First-principles data

compound, space group, method, remark, incompressibility [GPa], experiment
cubic Ca₃SnTe₄, "Pm3̄m, no. 221", PBEsol, -, 41, -
Ga4AlSb5, Imm2, MACE-MPA-0 (machine-learned potential), -, 50, -
hexagonal LaY, "P6̄m2, no. 187", PBEsol, -, 34, -
tetragonal HLi₄P, "I4₁/a, no. 88", PBEsol, -, 31, -
SnSiGeO6, P1, PBEsol, -, 29, -
diamond-cubic Ge, Fd-3m, PBEsol, -, 67, bulk modulus 75 GPa (4-coordinated)
trigonal Cu₆Ga₂In₃O₁₂Sc, "P3̄1m, no. 162", MACE-MPA-0 (machine-learned potential), -, 130, -
orthorhombic Cd₃S₂Se₂Zn, "Pmm2, no. 25", Stillinger-Weber (force field), -, 63, -
trigonal AlAs₂In₂Sb, "P3m1, no. 156", PET-OMAD-S (machine-learned potential), -, 52, -
rhombohedral Na₂O₆TaV, "R3, no. 146", PET-MAD-S 1.6 (machine-learned potential), -, 119, -
CrFeN2, P3m1, SevenNet-0 (machine-learned potential), doubtful: it relaxed to a cell whose proportions differ from the given one's by over 8%, 132, -
monoclinic MoP₂, "C2/m, no. 12", MACE-MPA-0 (machine-learned potential), -, 167, MoP2 (Cmc21): bulk modulus 238 GPa (equation-of-state fit to compression data)
monoclinic NbW₆, "C2/m, no. 12", PET-OMat-S (machine-learned potential), -, 276, -
monoclinic Al₅P₃Sb₂, "Cm, no. 8", PET-MAD-S 1.6 (machine-learned potential), -, 66, -
monoclinic LiNaO₄, "P2/m, no. 10", PBEsol, -, 46, -
tetragonal Bi₂Fe₂Rb, "I4/mmm, no. 139", PBEsol, -, 44, -